DFT results

We ran HSE06 hybrid DFT on AgCuCdGeSe4 (I-4) and found that its calculated minimum direct energy gap is 0.78 eV and its calculated SOC-corrected band gap is 0.69 eV. When PuHgBi2 (P4/nmm, #129) is calculated with r2SCAN meta-GGA, the formation enthalpy is -0.39 eV per atom. We ran r2SCAN+U on Sr3Ga2O6 (I4/mmm, #139) and found that its bulk modulus B is 126 GPa. When CuCd2AlS4(112) surface (I-42m, #121) is calculated with r2SCAN meta-GGA, the γ_surf is 0.65 J/m². When InGeTe3(0001) surface (P-31m, #162) is calculated with r2SCAN+rVV10, the electron affinity at the semilocal level is 4.81 eV and the semilocal IP is 5.20 eV. When Zn4B6O13(211) surface (I-43m, #217) is calculated with r2SCAN meta-GGA, the γ_surf is 1.33 J/m². We ran r2SCAN meta-GGA on brucite (Mg(OH)2) and found that its net magnetization is 0.00 Bohr magnetons per atom. We ran r2SCAN+rVV10 on AlHf3N4(210) surface (Pm-3m, #221) and found that its γ_surf is 1.72 J/m². We ran r2SCAN+rVV10 on Bi4Sb2S9(101) surface (C2/c, #15) (remark: perhaps lowered by a distortion) and found that its γ_surf is 0.31 J/m². When trigonal Cs3Sb2Br9 is calculated with r2SCAN meta-GGA, the shear modulus G is 7 GPa and the E-modulus is 17 GPa. We ran DD-r2SCANH with spin-orbit coupling on BaSnO2 (C2/c, #15) and found that its calculated band gap is 3.36 eV. When Ga2AlAsTe3 (Cm) is calculated with HSE06 hybrid DFT, the calculated minimum direct energy gap is 0.83 eV. When an Al_i center in GaZr4N3 (P63/mmc, #194) is calculated with r2SCAN meta-GGA (remark: with one Ga atom pushed out of its site), the voltage for inserting one aluminum atom is -0.07 V and the ΔV_rel(Al_i) is 9.4 Å³. We ran r2SCAN+rVV10 on the (011) surface of CsCuSe4 (P212121) and found that its γ_surf is 0.27 J/m². When Nd3Pt4Zn4 (Immm, #71) is calculated with r2SCAN meta-GGA, the formation enthalpy is -0.94 eV per atom. We ran r2SCAN meta-GGA on RbPaO3 (Pm-3m, #221) and found that its r2SCAN electronic dielectric constant is 4.25. When a H_i center in cubic RuO4 is calculated with the study of a defect in HSE06 (with r2SCAN+rVV10's lattice and size correction), the HSE06 energy separation between the deepest defect level and the nearest band edge is 1.61 eV, the interstitial H donor level below the CBM (HSE06) is 2.16 eV and the E_f(H_i⁺, EF = E_VBM) from HSE06 referenced to H2(g) is -1.98 eV. When SrSb2 (P21/m) is calculated with r2SCAN+rVV10, the crystallographic density Dx is 5.76 g/cm3, the energy relative to competing phases is -9 meV per atom, the E_coh per atom is 3.33 eV per atom and the total DOS at the Fermi energy is 0.03 per eV per atom. We ran HSE06 hybrid DFT on SrCaSi (Pnma, #62) (remark: with a line 91% as strong at 190 cm⁻¹) and found that its HSE06-calculated position of the strongest infrared absorption line is 221 1/cm. We ran r2SCAN meta-GGA on Y2AlGe3 (Pnma, #62) and found that its bulk modulus B is 78 GPa. When Li2MgGeTe4 (I-4) is calculated with the study of doping limits (r2SCAN, against HSE06's band edges), the EC − EF at the n-type doping limit is 0.541 eV and the EF − EV at the p-type doping limit is 0.71 eV. We ran r2SCAN meta-GGA on TmNi4In (F-43m, #216) (remark: 4f moments left out) and found that its net magnetization is 0.00 Bohr magnetons per atom. When ErPt2Si (Pnma, #62) is calculated with r2SCAN meta-GGA, the crystallographic density Dx is 14.21 g/cm3, the energy relative to competing phases is -38 meV per atom and the total DOS at the Fermi energy is 0.35 per eV per atom. We ran DFT (PBEsol) on rock-salt LaSb (Fm-3m) and found that its shear modulus G is 31 GPa and its E-modulus is 79 GPa. When NiAs-type PtSb (P63/mmc, #194) is calculated with r2SCAN meta-GGA, the shear modulus G is 34 GPa and the E-modulus is 95 GPa. When the (001) surface of Y2O2Te (I4/mmm) is calculated with r2SCAN meta-GGA, the γ_surf is 0.70 J/m². We ran r2SCAN+DMFT at 600 K with a fixed double counting, paramagnetic on V2Fe3Pt3 (Pmmm, #47) (double counting: fixed, kelvin: 600) and found that its DMFT-calculated electronic gap of the paramagnet is 0.0 eV, its largest long-lived local moment along one axis in paramagnetic DMFT is 1.09 μB and its maximum root-mean-square z component of the instantaneous local moment in DMFT is 2.10 μB. We ran HSE06 hybrid DFT on Ga3AlN4 (Pm, #6) and found that its calculated minimum direct energy gap is 3.69 eV and its calculated SOC-corrected band gap is 3.69 eV. In experiments on Al0.25Ga0.75N (alloy, amorphous), the optical gap is 4.1 eV (film, from transmission cutoff near 300 nm, UV-visible transmission). In experiments on Ga3AlN4 (alloy, P63mc), the band gap is 3.95 eV (film, 106 nm, 300 K, spectroscopic ellipsometry). We ran r2SCAN meta-GGA on interstitial B in NiGe2 (Cmce) and found that its Eb of one added B atom is -2.45 eV, its ΔV_rel(B_i) is 10.7 Å³ and its change in total cell magnetisation on addition of one boron atom is 0.00 μB. When CuGa2O4 (I41/amd, #141) (ion: O, by: vacancy, directions: 3) is calculated with r2SCAN+U (on a learned potential's structures, which DFT didn't relax again where its forces were small, with any size correction from that potential's own relaxations), the Em (O vacancy, 3D) is 0.71 eV. When Sr2MgTeO6 (C2/m, #12) is calculated with a hybrid's calculation of manganese's light (HSE06 ΔSCF on r2SCAN+U's structure, scaled to measurement), the luminescence energy of divalent manganese is 1.994 eV. We ran r2SCAN meta-GGA on Tl3AsSe3(11-20) surface (R3m, #160) and found that its γ_surf is 0.23 J/m².